{"formula": "RaPdSi", "sg": "P2₁3", "xc": "DFT (PBEsol)", "rigidity modulus [GPa]": 27, "E-modulus [GPa]": 72}
{"formula": "Cu₂SiSe₂S", "sg": "Cc", "case": "(1 1 1) facet", "xc": "DFT (r2SCAN)", "remark": "may be polar", "surface energy σ [J m-2]": 0.41}
{"formula": "AlNb(P₂O₇)₂", "sg": "P2₁", "xc": "DFT (r2SCAN)", "formation energy [eV/atom]": -2.59}
{"formula": "Sr₂LaAlO₅", "sg": "Pbcm", "xc": "hybrid DFT (HSE06)", "volume per atom [Å³/atom]": 14.4}
{"formula": "Y₃Ni₂CuSi₅S", "sg": "Pmmn", "case": "(0 0 1) facet, spin polarization neglected", "xc": "DFT (r2SCAN)", "work function Φ [eV]": 4.35}
{"formula": "MnFe₂Ge₃", "sg": "Cmmm", "xc": "DFT (r2SCAN)", "K_0 [GPa]": 108}
{"formula": "Zn₅AlV₅O₁₈(CO₃)", "sg": "P1", "case": "spin polarization neglected", "xc": "r2SCANh", "volume per atom [Å³/atom]": 11.6}
{"formula": "K9Hg5TlTe5", "sg": "P42/m", "xc": "r2SCAN+rVV10", "density [g/cm^3]": 5.35, "energy above the lowest-energy combination of other phases [meV/atom]": 17, "cohesive energy per atom [eV/atom]": 2.18}
{"formula": "Na2HgTe", "sg": "Fm-3m", "case": "(111) surface", "xc": "r2SCAN+rVV10", "surface energy σ [J m-2]": 0.33}
{"formula": "cubic double perovskite Ba₂YNbO₆", "case": "ion: H, by: interstitial, directions: 1", "xc": "a search for hops corrected in HSE06 (with a learned potential, which alone relaxed some or all structures)", "remark": "here with no correction for the supercell's size", "HSE06-calculated migration energy E_m of H_i along the easiest route [eV]": 0.6}
{"formula": "RbPd₂As₂", "sg": "C2/m", "xc": "DFT (r2SCAN)", "net magnetic moment μ [μB per atom]": 0.00}
{"formula": "TiTaCo", "sg": "I4mm", "xc": "DFT (PBEsol)", "rigidity modulus [GPa]": 68, "E-modulus [GPa]": 182}
{"formula": "CaTaN₂", "sg": "Pnma", "xc": "DFT (r2SCAN)", "density [g/cm^3]": 8.09, "energy above the lowest-energy combination of other phases [meV/atom]": 61, "cohesive energy per atom [eV/atom]": 6.29, "DOS at E_F [per eV per atom]": 0.26}
{"formula": "Ra₂AuI₃", "sg": "P2₁/m", "xc": "r2SCAN+rVV10", "volume per atom [Å³/atom]": 41.0}
{"formula": "pyroxmangite (MnSiO₃)", "xc": "r2SCAN+U (on a learned potential's structures, which DFT didn't relax again where its forces were small, with any size correction from that potential's own relaxations)", "remark": "here with no correction for the supercell's size", "migration energy E_m of Cu_i along the easiest route [eV]": 0.95}
{"formula": "Gd₄PdGa₁₂", "sg": "Im-3m", "xc": "DFT (r2SCAN)", "K_0 [GPa]": 85}
{"formula": "CuMg₈Hg₆MoTe₁₆", "sg": "Cm", "xc": "r2SCAN+rVV10", "K_0 [GPa]": 41}
{"formula": "Sr4Cd2As2Se3", "sg": "P63/mmc", "xc": "r2SCAN+rVV10", "volume per atom [Å³/atom]": 28.3}
{"formula": "LiGdAg3Ir3(SO4)8", "sg": "C2", "case": "(100) surface", "xc": "DFT (r2SCAN)", "ionization energy [eV]": 6.43}
{"formula": "hcp Cd", "case": "spin polarization neglected", "xc": "DFT (r2SCAN)", "formation energy [eV/atom]": 0.00, "measured": "Cd (α): formation enthalpy = -0.14 kcal/mol"}
{"formula": "KBa₇Sc₄Nb₄O₂₄", "sg": "P-43m", "xc": "DFT (PBEsol)", "K_0 [GPa]": 157}
{"formula": "TaCoSi", "sg": "F-43m", "case": "(1 1 0) facet, spin polarization neglected", "xc": "DFT (r2SCAN)", "ionization energy [eV]": 4.47}
{"formula": "LaTiO₂N", "sg": "I2₁2₁2₁", "xc": "DFT (r2SCAN)", "volume per atom [Å³/atom]": 12.3}
{"formula": "ilmenite-type TiSnO₃", "xc": "HSE06+D3", "computed electronic band gap [eV]": 1.72, "measured": "band gap = 1.82 eV (powder, diffuse reflectance)"}
{"formula": "MgHg₄SeS₄", "sg": "I-4", "xc": "DFT (r2SCAN)", "formation energy [eV/atom]": -0.50}
{"formula": "ZnRe₂N₄", "sg": "Imm2", "xc": "DFT (r2SCAN)", "volume per atom [Å³/atom]": 12.1}
{"formula": "ZnMnN₂", "sg": "P3m1", "xc": "DFT (r2SCAN)", "net magnetic moment μ [μB per atom]": 0.00}
{"formula": "NaLiO", "sg": "Pnma", "case": "(1 0 1) facet", "xc": "DFT (r2SCAN)", "surface energy σ [J m-2]": 0.68}
{"formula": "KZr₄N₅", "sg": "R-3m", "xc": "DFT (r2SCAN)", "density [g/cm^3]": 5.90, "energy above the lowest-energy combination of other phases [meV/atom]": 9, "cohesive energy per atom [eV/atom]": 6.45, "DOS at E_F [per eV per atom]": 0.15}
{"formula": "SrHfTeO6", "sg": "P312", "case": "(0001) surface", "xc": "DFT (r2SCAN)", "surface energy σ [J m-2]": 0.82}
{"formula": "Ca18HfOsMo4O36", "sg": "P-3", "xc": "DFT (r2SCAN)", "net magnetic moment μ [μB per atom]": 0.00}
{"formula": "Pd₈Zr₃₃N₃₀", "sg": "P-1", "case": "(0 0 1) facet", "xc": "the study of adsorption in HSE06 (starting from r2SCAN's structures)", "E_ads(H) from HSE06 [eV]": -0.26, "energy of adsorption of OH from the Heyd–Scuseria–Ernzerhof (HSE06) functional [eV]": 1.20, "HSE06 adsorption energy of H relative to that of OH [eV]": -1.45}